DFT results

Within r2SCAN, Rb$_2$PdF$_3$Br in Amm2, No. 38 is found to have a volume of 22.6 Å³/atom.

Within optB88-vdW, TaSbO$_5$ in P4/n, No. 85 is found to have a volume of 13.5 Å³/atom.

Within PBEsol, CuGaBr$_4$ in C2, No. 5 is found to have a volume of 29.0 Å³/atom.

Al$_3$BN$_2$Sb$_2$ in Cm, No. 8 was studied in PBEsol, where its volume equals 15.9 Å³/atom.

Within PBEsol, Na$_2$CuPS$_4$ in I-4, No. 82 is found to have a volume of 20.4 Å³/atom.

chalcopyrite AgAlSe$_2$ (+1% strain applied along the [001] axis) was studied in PBEsol, where its volume equals 24.1 Å³/atom. When unstrained AgAlSe2 (I-42d) is measured, the volume is 23.83 Å³/atom (diffraction).

CdHgSb$_4$S$_8$ in C2/m, No. 12 was studied in r²SCAN+D3(BJ), where its volume equals 24.5 Å³/atom.

BaSI in C2/m, No. 12 was studied in r2SCAN, where its volume equals 37.2 Å³/atom.